Calculated properties

Within r2SCAN+rVV10, tetragonal ThOTe in P4/nmm is found to have an average volume per atom of 21.7 Å³/atom. Measurements on ThOTe (P4/nmm) find a volume of 21.47 Å³/atom (diffraction). Within r2SCAN, tetragonal Pt3Au in P4/mmm is found to have an average volume per atom of 15.8 Å³/atom. Within r2SCAN, tetragonal Ba3CrO5 in P4/mmm is found to have an average volume per atom of 16.2 Å³/atom. Within r2SCAN+rVV10, trigonal Y2Se3 in P-3m1 is found to have an average volume per atom of 28.6 Å³/atom. laitakarite (Bi4Se3) in R-3m was studied in r2SCAN+rVV10, where its average volume per atom equals 30.6 Å³/atom. Experiment gives Bi4Se3 (R-3m) a volume of 30.08 Å³/atom (diffraction). Zn3AlAsSe3 in C2221 was studied in r2SCAN, where its average volume per atom equals 22.8 Å³/atom. orthorhombic YMnGe2 in Cmcm was studied in r2SCAN, where its average volume per atom equals 19.5 Å³/atom. Within r2SCAN+D4, triclinic LuTe3 in P-1 is found to have an average volume per atom of 33.9 Å³/atom. orthorhombic Hf2TiTa5Au2 in Pmma was studied in r2SCAN, where its average volume per atom equals 18.4 Å³/atom. Within r2SCAN, tetragonal ZrIn in P4/mmm is found to have an average volume per atom of 21.9 Å³/atom. Within r2SCAN, hexagonal MnTa3S6 in P6322 is found to have an average volume per atom of 18.3 Å³/atom. orthorhombic Y3Si in Pnma was studied in r2SCAN, where its average volume per atom equals 28.1 Å³/atom. Within r2SCAN, orthorhombic Cu2MgSiSe4 in Pmn21 is found to have an average volume per atom of 22.0 Å³/atom. When it is measured, the volume is 21.98 Å³/atom (293 K, diffraction). Within r2SCAN, triclinic AgPtF6 in P-1 is found to have an average volume per atom of 13.6 Å³/atom. monoclinic KTaW5S12 in Pm was studied in r2SCAN+rVV10, where its average volume per atom equals 22.8 Å³/atom. Within r2SCAN+rVV10, AgCdBeAlS4 in Pc is found to have an average volume per atom of 19.9 Å³/atom. Within r2SCAN, rhombohedral ordered Ga0.25Al1.75O3 in R-3 is found to have an average volume per atom of 8.6 Å³/atom. tetragonal YIr(CN)4 in I4/m was studied in r2SCAN, where its average volume per atom equals 17.1 Å³/atom. orthorhombic CsGdF4 in Cmcm was studied in r2SCAN, where its average volume per atom equals 23.2 Å³/atom. Within HSE06, Li3CuS2 in P42/mcm is found to have an average volume per atom of 16.2 Å³/atom. Co3NiSi8 in Pm-3m was studied in LDA, where its average volume per atom equals 12.3 Å³/atom. Within r2SCAN, ZnSiTeO6 in P312 is found to have an average volume per atom of 10.2 Å³/atom. Cu8Ge3 in C2/m was studied in r2SCAN, where its average volume per atom equals 12.6 Å³/atom. trigonal La5Ni2PtGa2Si3BrF in P3m1 was studied in r2SCAN+rVV10, where its average volume per atom equals 21.9 Å³/atom.